formula & symmetry & system & method & remark & result & measured \\
\hline
LaRu2Ge2 & No. 139 & - & DFT (r2SCAN) & - & density of states within about 0.2 eV of the Fermi level 0.408 states/eV per atom; Drude plasma energy (mean over directions) 4.014 eV; Drude plasma energy (in the basal plane) 3.201 eV; Drude plasma energy (along c) 5.277 eV; resistivity times mean free path, ρλ (mean over directions) 17.44 10⁻¹⁶ Ω m²; resistivity times mean free path, ρλ (in the basal plane) 26.31 10⁻¹⁶ Ω m² & - \\
B2 PdCu & No. 221 & uniaxially strained by +2% along [110] & DFT (PBE) & doubtful & density of states within about 0.2 eV of the Fermi level 0.626 states/eV per atom & - \\
beta-MoB & No. 63 & - & DFT (PBEsol) & - & density of states within about 0.2 eV of the Fermi level 0.440 states/eV per atom; mean Fermi velocity 5.855 10⁵ m/s; Drude plasma energy (mean over directions) 6.900 eV; resistivity times mean free path, ρλ (mean over directions) 6.942 10⁻¹⁶ Ω m² & - \\
MAX-phase Ti2CGe & - & uniaxially strained by +1.5% along [0001], zero transverse strain & DFT (PBEsol) & - & density of states within about 0.2 eV of the Fermi level 0.397 states/eV per atom; energy relative to the unstrained cell 2.699 meV/atom; uniaxial stress, positive in tension 4.436 GPa & - \\
LuB2 & No. 191 & lattice fixed to that of MgB2 & LDA (VWN) & - & density of states within about 0.2 eV of the Fermi level 0.289 states/eV per atom; mean Fermi velocity 6.917 10⁵ m/s & - \\
MoVN2 & No. 187 & lattice fixed to that of NbVN2 & optB86b-vdW & - & density of states within about 0.2 eV of the Fermi level 0.440 states/eV per atom; mean Fermi velocity 3.424 10⁵ m/s & - \\
CaNi2P2 & No. 139 & lattice fixed to that of YNi2P2 & DFT (LDA) & - & density of states within about 0.2 eV of the Fermi level 0.428 states/eV per atom & - \\
Ga2NP & P3m1 & on the lattice of Al2NP & revTPSS & - & density of states within about 0.2 eV of the Fermi level 0.079 states/eV per atom & - \\
CrPb2 & No. 180 & - & DFT (PBEsol) & - & density of states within about 0.2 eV of the Fermi level 0.623 states/eV per atom; spin polarisation near the Fermi level -3.16 %; largest spin moment on one atom 3.787 μB & - \\
Ti3NbCN3 & No. 99 & lattice fixed to that of Ti3HfCN3 & DFT (r2SCAN) & - & density of states within about 0.2 eV of the Fermi level 0.412 states/eV per atom & - \\
BaRh2P2 & No. 139 & - & DFT (PBE) & - & density of states within about 0.2 eV of the Fermi level 0.743 states/eV per atom & - \\
Al & - & uniaxially strained by -1% along [001] & vdW-DF & - & density of states within about 0.2 eV of the Fermi level 0.418 states/eV per atom; mean Fermi velocity 14.42 10⁵ m/s; Drude plasma energy (mean over directions) 12.44 eV; Drude plasma energy (in the basal plane) 12.48 eV; Drude plasma energy (along c) 12.35 eV; resistivity times mean free path, ρλ (mean over directions) 5.091 10⁻¹⁶ Ω m² & unstrained Al (Fm-3m): plasma energy = 15 eV, plasma energy = 14.98 eV, product of resistivity and mean free path = 7.6 10⁻¹⁶ Ω m² (single crystal, by Fuchs' model, residual resistivity against thickness); unstrained Al (fcc, Fm-3m): plasma energy = 14.75 eV (optical) \\
AlNbC2 & No. 187 & - & DFT (r2SCAN) & - & density of states within about 0.2 eV of the Fermi level 0.119 states/eV per atom; shear modulus (Hill average) 133.2 GPa; Young's modulus (Hill average) 334.4 GPa; elastic constant C11 479.8 GPa; elastic constant C12 93.60 GPa; elastic constant C13 105.3 GPa & - \\
Ti2ZrC3 & No. 139 & - & DFT (PBEsol) & - & density of states within about 0.2 eV of the Fermi level 0.141 states/eV per atom; shear modulus (Hill average) 175.0 GPa; Young's modulus (Hill average) 424.6 GPa; elastic constant C11 476.5 GPa; elastic constant C12 147.3 GPa; elastic constant C13 111.9 GPa & - \\
rutile-type RuO2 & - & - & DFT (LDA) & - & density of states within about 0.2 eV of the Fermi level 0.545 states/eV per atom & - \\
AlTiC2 & No. 166 & - & DFT (PBE) & - & density of states within about 0.2 eV of the Fermi level 0.452 states/eV per atom; mean Fermi velocity 4.614 10⁵ m/s & - \\
VNbN2 & No. 187 & lattice fixed to that of HfNbN2 & DFT (r2SCAN) & - & density of states within about 0.2 eV of the Fermi level 0.344 states/eV per atom; mean Fermi velocity 2.797 10⁵ m/s; Drude plasma energy (mean over directions) 2.628 eV; Drude plasma energy (in the basal plane) 2.530 eV; Drude plasma energy (along c) 2.813 eV; resistivity times mean free path, ρλ (mean over directions) 22.25 10⁻¹⁶ Ω m² & - \\
hcp Re & No. 194 & under 2.5 GPa pressure & rev-vdW-DF2 & - & density of states within about 0.2 eV of the Fermi level 0.797 states/eV per atom & - \\
shandite Ni3Sn2S2 & - & uniaxially strained by +2.4% along [0001], zero transverse strain & DFT (PBEsol) & - & density of states within about 0.2 eV of the Fermi level 0.550 states/eV per atom; energy relative to the unstrained cell 5.043 meV/atom; uniaxial stress, positive in tension 3.847 GPa & - \\
B2 RuAl & - & biaxially strained by -3% in the (001) plane & WC & - & density of states within about 0.2 eV of the Fermi level 0.728 states/eV per atom; mean Fermi velocity 5.861 10⁵ m/s; Drude plasma energy (mean over directions) 8.089 eV; Drude plasma energy (in the basal plane) 8.074 eV; Drude plasma energy (along c) 8.119 eV; resistivity times mean free path, ρλ (mean over directions) 5.422 10⁻¹⁶ Ω m² & - \\
AuPd2AgSn2 & No. 164 & - & DFT (PBE) & - & density of states within about 0.2 eV of the Fermi level 0.278 states/eV per atom & - \\
Ti2GaC MAX phase & No. 194 & - & DFT (r2SCAN) & - & density of states within about 0.2 eV of the Fermi level 0.319 states/eV per atom & - \\
AlB2-type ScB2 & P6/mmm & - & DFT (PBEsol) & - & density of states within about 0.2 eV of the Fermi level 0.307 states/eV per atom; mean Fermi velocity 6.066 10⁵ m/s; Drude plasma energy (mean over directions) 5.672 eV; Drude plasma energy (in the basal plane) 5.801 eV; Drude plasma energy (along c) 5.402 eV; resistivity times mean free path, ρλ (mean over directions) 9.655 10⁻¹⁶ Ω m² & - \\
SrCd4 & No. 139 & - & DFT (PBEsol) & - & density of states within about 0.2 eV of the Fermi level 0.521 states/eV per atom; Drude plasma energy (mean over directions) 6.413 eV; Drude plasma energy (in the basal plane) 6.517 eV; Drude plasma energy (along c) 6.199 eV; resistivity times mean free path, ρλ (mean over directions) 10.96 10⁻¹⁶ Ω m²; resistivity times mean free path, ρλ (in the basal plane) 10.28 10⁻¹⁶ Ω m² & - \\
MgAg2In & No. 225 & - & DFT (LDA) & - & density of states within about 0.2 eV of the Fermi level 0.202 states/eV per atom; mean Fermi velocity 13.99 10⁵ m/s & - \\
Cu3Au-type PtCu3 & - & biaxially strained by -0.75% in the (111) plane & DFT (PBEsol) & - & density of states within about 0.2 eV of the Fermi level 0.471 states/eV per atom; mean Fermi velocity 5.139 10⁵ m/s; Drude plasma energy (mean over directions) 6.654 eV; Drude plasma energy (in the basal plane) 6.748 eV; Drude plasma energy (along c) 6.463 eV; resistivity times mean free path, ρλ (mean over directions) 8.684 10⁻¹⁶ Ω m² & - \\
TiMoN & No. 156 & lattice fixed to that of TiMoC & PW91 & - & density of states within about 0.2 eV of the Fermi level 0.442 states/eV per atom; mean Fermi velocity 4.761 10⁵ m/s & - \\
PtCoO2 & R-3m & - & DFT (r2SCAN) & - & density of states within about 0.2 eV of the Fermi level 0.113 states/eV per atom; Drude plasma energy (mean over directions) 4.812 eV; Drude plasma energy (in the basal plane) 5.893 eV; resistivity times mean free path, ρλ (mean over directions) 22.28 10⁻¹⁶ Ω m²; resistivity times mean free path, ρλ (in the basal plane) 14.86 10⁻¹⁶ Ω m² & - \\
AlCo2Ag & No. 123 & - & DFT (PBE) & - & density of states within about 0.2 eV of the Fermi level 1.166 states/eV per atom; mean Fermi velocity 1.909 10⁵ m/s; spin polarisation near the Fermi level -77.33 %; largest spin moment on one atom 1.133 μB & - \\
RuRhAl2 & No. 123 & - & revPBE & - & density of states within about 0.2 eV of the Fermi level 0.387 states/eV per atom; mean Fermi velocity 5.836 10⁵ m/s & - \\
InTe & No. 225 & biaxially strained by -3% in the (111) plane & PBE+D3 & - & density of states within about 0.2 eV of the Fermi level 0.460 states/eV per atom; mean Fermi velocity 9.868 10⁵ m/s; Drude plasma energy (mean over directions) 6.725 eV; Drude plasma energy (in the basal plane) 6.641 eV; Drude plasma energy (along c) 6.890 eV; resistivity times mean free path, ρλ (mean over directions) 11.71 10⁻¹⁶ Ω m² & - \\
CaPd2Si2 & No. 139 & lattice fixed to that of SrPd2Si2 & DFT (LDA) & - & density of states within about 0.2 eV of the Fermi level 0.513 states/eV per atom & - \\